DFT results

Zr2HfTiSi4 (Pm), 1 + 1 superlattice by PET-MAD-S 1.6 (machine-learned potential) => Debye temperature ΘD from the average sound velocity 483.6 K
MgCdGe2P4 (R3m), superlattice, 1/1 stacking by DFT (PBEsol) => E_f -0.05 eV per atom
Ti3Ag3Pt2 (R-3m), superlattice, 1/1 stacking by PBEsol+DMFT => largest persistent d-electron local moment in the paramagnet 0.382 μ_B, highest instantaneous on-site magnetic moment of the d electrons 1.671 μ_B, quasiparticle mass enhancement factor m*/mb 1.291
Hf4MnFeIr2 (P4/mmm), superlattice, 1/1 stacking by LAK => computed Eg 0.00 eV
Sr2AlInSn3 (Cm), superlattice, 1/1 stacking by SevenNet-l3i5 (machine-learned potential) => Debye temperature ΘD from the average sound velocity 140.7 K
SnPbO2 (Pbcm), superlattice, 2/2 stacking by r2SCAN+rVV10 => mean interatomic distance between tin and its 4 nearest neighbouring atoms 2.271 angstrom
Hf4Ga2BC (R3m), superlattice, 1/1 stacking by PET-OMat-S (machine-learned potential) => E_f -0.60 eV per atom
MgMnW2O8 (P2), superlattice, 1/1 stacking by r2SCAN meta-GGA (remark: not the ground state) => largest local spin magnetic moment μ_spin 4.252 μ_B
Ga4Se4TeS (Imm2), superlattice, 1/1 stacking by DFT (PBEsol) => E_f -0.52 eV per atom
Ca3MgC (Pm-3m) by TASK => density of states N(E) averaged over approximately EF ± 0.4 eV 0.850 states/eV per atom
Y5P (R-3m) by SevenNet-0 (machine-learned potential) (remark: doubtful: it relaxed to a cell whose proportions differ from the given one's by over 8%) => E_f -0.46 eV per atom
Ni2Au (P-3m1) by EAM (force field) => Hill shear modulus 35.65 GPa, Hill-averaged Young's modulus 97.92 GPa, c11 185.0 GPa, c12 103.8 GPa, c13 95.29 GPa, c33 202.0 GPa
TaZrInAl (P4mm) by PET-OMAD-S (machine-learned potential) => E_f -0.21 eV per atom
Ti2MgZnGa2 (P-3m1), superlattice, 2/2 stacking by PET-MAD-S 1.6 (machine-learned potential) => bulk modulus B0 93 GPa
wurtzite GaAs (P63mc) by r2SCAN meta-GGA => a-axis lattice constant 3.993 angstrom, length of lattice vector c 6.589 angstrom, volumetric mass density 5.279 g cm⁻³, average distance from each atom to its closest neighbor 2.451 angstrom, mean interatomic distance between arsenic and its 4 nearest neighbouring atoms 2.454 angstrom; vs experimental value: a = 3.989, c = 6.564 Å (powder); GaAs (F-43m): density = 5.32 g/cm³ (semi-insulating)
LuOBr, sheet, two layers, parallel, Br over Lu by HSE06+D3 => CBM depth below vacuum 2.83 eV
Y3PSbAs (P4/mmm), superlattice, 1/1 stacking by r2SCAN meta-GGA => E_f -1.65 eV per atom
NaInAs (C2/m) by MS0 => directionally averaged hole effective mass (harmonic mean) 0.440 m₀
TaNbIr6 (P-6m2), 1 + 1 superlattice by DFT (PBEsol) => E_f -0.66 eV per atom
CoCuAuNi2 (Pmn2_1), superlattice, 2/2 stacking by DFT (PBEsol) => volumetric mass density 12.10 g cm⁻³, average distance from each atom to its closest neighbor 2.453 angstrom, a-axis lattice constant 2.611 angstrom, unit-cell parameter b 5.169 angstrom, length of lattice vector c 17.77 angstrom, mean interatomic distance between gold and its 12 nearest neighbouring atoms 2.623 angstrom
VCrN (P-31m), superlattice, 2/2 stacking by DFT-LDA => atomic volume 9.5 A^3/atom
VAu2 (Immm) by rMS-RPBEl => atomic volume 16.4 A^3/atom; vs experimental value: VAu2 (Cmcm): volume = 15.93 Å³/atom (diffraction)
chalcopyrite magnesium silicon arsenide (I-42d) by r2SCAN meta-GGA => atomic volume 23.4 A^3/atom
TiGeO4 (P21), 2 + 2 superlattice by HSE06 hybrid DFT (remark: doubtful) => directionally averaged hole effective mass (harmonic mean) 2.278 m₀
Mo3Mg (Pm-3n) by HSE06 hybrid DFT => E_f 0.33 eV per atom
MnMoIr6 (P-6m2), superlattice, 1/1 stacking by MS2 => density of states N(E) averaged over approximately EF ± 0.4 eV 0.763 states/eV per atom, spin polarisation near the Fermi level 39.56 %, largest local spin magnetic moment μ_spin 3.220 μ_B
Mn2Ir5Rh5 (Pmmm), superlattice, 1/1 stacking by MACE-MPA-0 (machine-learned potential) => atomic volume 14.1 A^3/atom
Sr2Y2Cu2SeSTe4 (Amm2) by MS1 => computed Eg 0.89 eV
ceria (ceric oxide) by PET-OMat-S (machine-learned potential) => aggregate compressional wave velocity VP 6.187 km/s, speed of sound (shear waves, polycrystal) 3.181 km/s, Debye temperature ΘD from the average sound velocity 444.4 K; vs experimental value: longitudinal speed of sound = 6.357 km/s (cubic fluorite, ceramic, ultrasonic time of flight in Paris-Edinburgh press), transverse speed of sound = 3.39 km/s (cubic fluorite, ceramic, ultrasonic time of flight in Paris-Edinburgh press), Debye temperature = 455 K (polycrystal, calorimetric, T^3 term of the heat capacity below 10 K)
laitakarite (Bi4Se2S) by DFT-LDA => density of states N(E) averaged over approximately EF ± 0.4 eV 0.166 states/eV per atom
La2AgPb (Fm-3m) by AM05 (remark: doubtful: the average over energy may be far from the value at the Fermi level itself, and can even change the other way) => density of states N(E) averaged over approximately EF ± 0.4 eV 0.854 states/eV per atom
Ta5V5Ru2 (Pmma), superlattice, 2/2 stacking by DFT (PBEsol) => E_f -0.14 eV per atom